Computed values

GFN1-xTB (tight binding) gives As2 In4 N1 P1 (space group R3m) (-1.5% [0001] uniaxial strain) a volume of 24.3 Å³/atom. DFT-PBE predicts that Ga1 In2 O6 Sc1 (space group P-6m2) (external pressure of 8 GPa) has a volume of 12.1 Å³/atom. PET-OMat-S (machine-learned potential) predicts that Hf1 Si4 W1 Zr2 (space group Pm) has a volume of 16.6 Å³/atom. DFT-r2SCAN gives stannite Cu2HgSiTe4 (space group I-42m) a volume of 28.0 Å³/atom. DFT-PBE gives TiWO5 (space group I4mm) (at 9 GPa) a volume of 16.5 Å³/atom. DFT-PBE gives Ge1 Ni1 Pd1 Si1 (space group Pmn21) a volume of 14.5 Å³/atom. In experiments on unstrained SiC (F-43m), the volume is 10.35 Å³/atom (diffraction). DFT-PBE predicts that 3C-SiC (space group F-43m) (-1% biaxial strain in the (001) plane) has a volume of 10.4 Å³/atom. DFT-PBE gives Si1 Ti1 (space group Cmmm) (+1.6% (010) biaxial strain) a volume of 14.7 Å³/atom. Experiment gives B1 Na3 S3 (C2/c) a volume of 20.90 Å³/atom (diffraction). SevenNet-0 (machine-learned potential) predicts that B1 Na3 S3 (space group C2/c) has a volume of 21.2 Å³/atom. PBEsol+SOC predicts that CdZnO2 (space group P-4m2) (-0.5% biaxial strain in the (100) plane) has a volume of 13.7 Å³/atom. In the lab, unstrained AgZn (Pm-3m) shows a volume of 15.72 Å³/atom (diffraction). LAK gives beta′-AgZn (space group Pm-3m) (-1.5% (001) biaxial strain) a volume of 16.9 Å³/atom. In the lab, NiTe (P63/mmc) shows a volume of 18.15 Å³/atom (diffraction). DFT-PBEsol gives hexagonal NiTe a volume of 17.7 Å³/atom.